DFT results

rock-salt AgBr (Fm-3m) by r2SCAN+D4 (remark: without LO-TO splitting) → highest phonon wavenumber at q = 0 (without LO–TO splitting) 88 cm^-1 [measured: highest zone-centre phonon 85 cm⁻¹ (25 K, far-infrared reflection)]
MAX-phase V2GeC by r2SCAN-L (remark: without LO-TO splitting) → highest phonon wavenumber at q = 0 (without LO–TO splitting) 655 cm^-1
β-carborundum by BEEF-vdW (remark: without LO-TO splitting) → highest phonon wavenumber at q = 0 (without LO–TO splitting) 779 cm^-1 [measured: highest zone-centre phonon 797.5 cm⁻¹ (3C (zinc blende), 292 K, FTIR reflectance)]
trippkeite (copper(II) metaarsenite) by vdW-DF-cx (remark: without LO-TO splitting) → highest phonon wavenumber at q = 0 (without LO–TO splitting) 741 cm^-1 [measured: highest zone-centre phonon 810 cm⁻¹ (micro-Raman)]
cubic perovskite potassium cobalt trifluoride by RPBE (remark: without LO-TO splitting) → highest phonon wavenumber at q = 0 (without LO–TO splitting) 326 cm^-1 [measured: highest zone-centre phonon 422.9 cm⁻¹ (infrared reflectivity fit)]
zinc-blende gallium(III) nitride (F-43m, cubic) by PBE0 (remark: without LO-TO splitting) → highest phonon wavenumber at q = 0 (without LO–TO splitting) 551 cm^-1 [measured: highest zone-centre phonon 552 cm⁻¹]
calcium difluoride (CaF2) (Fm-3m, cubic) by hybrid DFT (HSE06) (remark: without LO-TO splitting) → highest phonon wavenumber at q = 0 (without LO–TO splitting) 318 cm^-1 [measured: highest zone-centre phonon 320 cm⁻¹ (fluorite, Raman spectroscopy)]
chalcopyrite ZnSnP2 (I-42d) by OFR2 (remark: without LO-TO splitting) → highest phonon wavenumber at q = 0 (without LO–TO splitting) 352 cm^-1
1T-TiSe2 (P-3m1) by HSE06+D3 (remark: without LO-TO splitting) → highest phonon wavenumber at q = 0 (without LO–TO splitting) 339 cm^-1
tetragonal spinel zinc manganese oxide by revPBE (remark: without LO-TO splitting) → highest phonon wavenumber at q = 0 (without LO–TO splitting) 626 cm^-1 [measured: highest zone-centre phonon 679 cm⁻¹ (tetragonal spinel, ceramic, 300 K, micro-Raman scattering)]
Ca(OH)2 (P-3m1) by DFT (PBE) (remark: without LO-TO splitting) → highest phonon wavenumber at q = 0 (without LO–TO splitting) 3703 cm^-1 [measured: highest zone-centre phonon 3637 cm⁻¹ (portlandite, powder, FTIR)]
rock-salt magnesium sulphide (Fm-3m, cubic) by rVV10 (remark: without LO-TO splitting) → highest phonon wavenumber at q = 0 (without LO–TO splitting) 216 cm^-1 [measured: highest zone-centre phonon 240 cm⁻¹ (infrared spectroscopy)]